rhombohedral HfS6Zr2 (R-3, no. 148), substitutional Nb on the Hf site, substitution level 1/4 by HSE06+D3(BJ) => computed widest gap near the Fermi level 1.319 eV, computed gap between filled and empty levels 0.000 eV
monoclinic Cl2FRb (010) (Cm, no. 8), slab thickness = 4.6 Å by HSE06 => electron affinity 2.69 eV
NbCo3Ni3Al (Amm2), Sn substituting for Al, 1 in 4 by SevenNet-0 (machine-learned potential) => substitution energy 1.05 eV
trigonal In3Ni2 (P-3m1, no. 164), substitutional Y on the In site (6-fold site), 5.56% Y-doped by r²SCAN => density of states within about 0.4 eV of the Fermi level 0.339 states/eV per atom
NaN3 (R-3m), P substituting for N (4-fold site), 1 in 39 by BEEF-vdW (remark: doubtful: it includes the strain energy of another functional's geometry) => substitution energy 0.94 eV
cubic OSc3Zr (Pm-3m, no. 221), neutral Sc-site vacancy, 40 atoms per supercell by HSE06 => density of states within about 0.4 eV of the Fermi level 1.081 states/eV per atom
orthorhombic ordered Cd0.5Zn0.5S (110) (Pmc21, no. 26), slab thickness = 6.8 Å by HSE06 => computed band gap 2.95 eV
Al4Co4Ni4CuAg3 (Immm) by HSE06 (remark: doubtful: it relaxed to a cell whose proportions differ from the given one's by over 8%) => density of states within about 0.4 eV of the Fermi level 0.321 states/eV per atom, spin polarisation near the Fermi level -5.43 %, largest spin moment on one atom 1.943 μB, energy of mixing from AlCoNiCu and AlCoNiAg in the Pmmm structure 4.339 meV/atom
orthorhombic Al3Nb2Pt3 (Pmmn, no. 59) by HSE06 => volume 15.6 Å³/atom
orthorhombic AlO8ScTa2 (Cmmm, no. 65) by r²SCAN => computed smallest direct gap 2.858 eV
RuPt9Pd2 (P4/mmm), Au substituting for Pt (site 1 of 4), 1 in 18 by PBEsol => substitution energy 0.64 eV
Zr4Nb4BiSb3 (Amm2) by PET-OMat-S (machine-learned potential) => highest zone-centre vibration of the computed cell 248.3 cm⁻¹, energy of mixing from ZrNbSb and ZrNbBi in the I4/mmm structure 7.475 meV/atom
orthorhombic AlTi4 (100) (Imma, no. 74), slab thickness = 4.4 Å by rev-vdW-DF2 => computed band gap 0.00 eV
Sc3As2Te (I4/mmm), neutral As vacancy, 30-atom cell, from the pure elements by PET-OMat-S (machine-learned potential) => formation energy 3.28 eV
hexagonal Mo4NbP6Ta (P-6m2, no. 187), substitutional As on the P site (next to 3 Mo and 3 Ta), substitution level 1/18 by PBEsol => substitution energy 0.96 eV
L12 Pt3Ti (Pm-3m, no. 221), substitutional Sc on the Pt site, 3.7% Sc-doped by PBEsol => density of states within about 0.4 eV of the Fermi level 0.726 states/eV per atom
tetragonal Co4Mn (I4/m, no. 87) by PBEsol (remark: doubtful) => lowest optical phonon at the zone centre (negative if imaginary) 213.9 cm⁻¹
tetragonal GaGeLaPd2 (P4/nmm, no. 129) by r²SCAN+rVV10 => density of states within about 0.4 eV of the Fermi level 0.632 states/eV per atom
trigonal CV2 (P-3m1, no. 164), substitutional Ir on the vanadium site, substitution level 1/18 by r²SCAN => substitution energy 0.94 eV
tetragonal CuFSeSr (P4/nmm, no. 129) by r²SCAN => computed band gap 1.76 eV; vs measured: CuFSeSr (P4/nmm): optical gap 2.8 eV (at an unstated temperature, by optical transmission, on a film)
ScZr3Zn8 (P3m1), neutral Sc-on-Zr antisite (next to 12 Zn and 4 Zr), 36-atom cell, from the pure elements by PBEsol => formation energy -0.03 eV
TaHf2S4Te2 (Cm) by HSE06+D3(BJ) => formation energy -1.21 eV/atom
orthorhombic AgCa6Ga5 (010) (Cmmm, no. 65), slab thickness = 23.0 Å by r²SCAN => density of states within about 0.2 eV of the Fermi level 0.529 states/eV per atom
tetragonal B2Co2Hf (I4/mmm, no. 139) by PBEsol+DMFT => largest lasting moment of a d shell in the paramagnet 0.053 μB, largest instantaneous moment of a d shell 1.423 μB, mass enhancement of the quasiparticles 1.181